DFT results

According to SevenNet-l3i5 (machine-learned potential), Ge1 Hf1 Mo1 [#62] (remark: without LO-TO splitting) has a highest Γ-point phonon frequency of 272 cm-1.

According to r²SCAN, Co1 Si1 [#12] (remark: without LO-TO splitting) has a highest Γ-point phonon frequency of 443 cm-1. Experiment gives Co1 Si1 (P213) a highest zone-centre phonon of 420 cm⁻¹ (single crystal, infrared reflectivity).

At the PBEsol level, Cl4 In2 K1 Tl1 [#10] (on the lattice of RbTlIn2Cl4) (remark: without LO-TO splitting) shows a highest Γ-point phonon frequency of 145 cm-1.

According to r²SCAN, F5 In1 K1 Rb1 [#47] (remark: without LO-TO splitting) has a highest Γ-point phonon frequency of 561 cm-1.

At the MACE-MPA-0 (machine-learned potential) level, Ni3 Ti2 [#12] (remark: without LO-TO splitting) shows a highest Γ-point phonon frequency of 236 cm-1.

At the PET-MAD-S 1.6 (machine-learned potential) level, In3 Zr1 [#139] (remark: without LO-TO splitting) shows a highest Γ-point phonon frequency of 185 cm-1.

According to PBEsol, BaAl2O4 [C2] (-1.2% uniaxial strain along [001]) (remark: without LO-TO splitting) has a highest Γ-point phonon frequency of 941 cm-1.

At the HSE06 level, Heusler ZrPd2Sn (remark: without LO-TO splitting) shows a highest Γ-point phonon frequency of 165 cm-1.

According to HSE06, Bi1 K3 Mg2 O6 [#12] (remark: without LO-TO splitting) has a highest Γ-point phonon frequency of 567 cm-1.

According to PBEsol, Mg2 Mn2 Ti1 [#139] (remark: doubtful; without LO-TO splitting) has a highest Γ-point phonon frequency of 286 cm-1.

According to AM05, Ir1 Mo2 Rh1 [#123] (remark: without LO-TO splitting) has a highest Γ-point phonon frequency of 205 cm-1.

According to PBEsol, hexagonal ZnTe [#186] (+3.38% shear strain between [0001] and [1-100]) (remark: without LO-TO splitting) has a highest Γ-point phonon frequency of 184 cm-1. Measurements on unstrained ZnTe (F-43m) find a highest zone-centre phonon of 176.8 cm⁻¹ (inelastic neutron scattering at room temperature).

According to rVV10, Cr1 Se4 Te2 W2 [#156] (remark: not the ground state; doubtful; without LO-TO splitting) has a highest Γ-point phonon frequency of 324 cm-1.

According to PBEsol, Ni4 W1 [#139] (remark: without LO-TO splitting) has a highest Γ-point phonon frequency of 275 cm-1.

At the MACE-MPA-0 (machine-learned potential) level, Se1 Ti2 [#194] (remark: without LO-TO splitting) shows a highest Γ-point phonon frequency of 263 cm-1.

According to WC, Hg1 In1 Ni1 Rh1 [#216] (remark: without LO-TO splitting) has a highest Γ-point phonon frequency of 187 cm-1.

According to PBEsol, C5 Nb2 Si2 Ti1 [#156] (on the lattice of ZrNb2Si2C5) (remark: without LO-TO splitting) has a highest Γ-point phonon frequency of 722 cm-1.

According to r²SCAN, Ag2 Au1 Cl6 Rb3 [#12] (on the lattice of K3Ag2AuCl6) (remark: without LO-TO splitting) has a highest Γ-point phonon frequency of 355 cm-1.

According to PBEsol, CsPH2 [Imm2] (remark: without LO-TO splitting) has a highest Γ-point phonon frequency of 2257 cm-1.

At the r²SCAN level, Au1 La1 O1 [#129] (remark: without LO-TO splitting) shows a highest Γ-point phonon frequency of 438 cm-1.

At the SevenNet-l3i5 (machine-learned potential) level, As1 Na1 O4 Zn1 [#82] (remark: without LO-TO splitting) shows a highest Γ-point phonon frequency of 790 cm-1.

At the PET-OMat-S (machine-learned potential) level, C1 N5 Ti6 [#164] (remark: without LO-TO splitting) shows a highest Γ-point phonon frequency of 666 cm-1.

According to HSE06, β-Sn [#141] (-2% biaxial strain in the (110) plane) (remark: without LO-TO splitting) has a highest Γ-point phonon frequency of 132 cm-1. Experiment gives Sn (β-Sn, I41/amd) a highest zone-centre phonon of 126.6 cm⁻¹ (Γ5 mode, zero-pressure value of fit to pressure data, Raman spectroscopy).

According to SevenNet-l3i5 (machine-learned potential), Ag2 Cl3 Cs1 [#71] (remark: without LO-TO splitting) has a highest Γ-point phonon frequency of 206 cm-1.

According to PBEsol, Be4 Cs1 P3 [#123] (remark: without LO-TO splitting) has a highest Γ-point phonon frequency of 610 cm-1.

At the HSE06 level, Ba2 S4 Si1 [#11] (remark: without LO-TO splitting) shows a highest Γ-point phonon frequency of 542 cm-1.

At the PBEsol level, Al1 Ti2 Zn1 [#123] (remark: without LO-TO splitting) shows a highest Γ-point phonon frequency of 314 cm-1.

At the LDA level, orthorhombic SiS2 [Ibam] (+1.5% uniaxial strain along [100]) (remark: doubtful: it relaxed to a cell whose proportions differ from the given one's by over 8%; without LO-TO splitting) shows a highest Γ-point phonon frequency of 621 cm-1. When unstrained SiS2 (bulk chain structure of edge-sharing tetrahedra, Ibam) is measured, the highest zone-centre phonon is 630 cm⁻¹ (Raman).

At the HSE06 level, N1 Ti6 [#162] (+1% biaxial strain in the (0001) plane) (remark: without LO-TO splitting) shows a highest Γ-point phonon frequency of 551 cm-1.

At the PBEsol level, Ba1 F6 Pb2 [#71] (at 5 GPa) (remark: without LO-TO splitting) shows a highest Γ-point phonon frequency of 337 cm-1.

At the vdW-DF-C09 level, Au1 Sr1 [#166] (remark: without LO-TO splitting) shows a highest Γ-point phonon frequency of 144 cm-1.

According to SevenNet-0 (machine-learned potential), Y2S3 [P-3m1] (remark: without LO-TO splitting) has a highest Γ-point phonon frequency of 284 cm-1.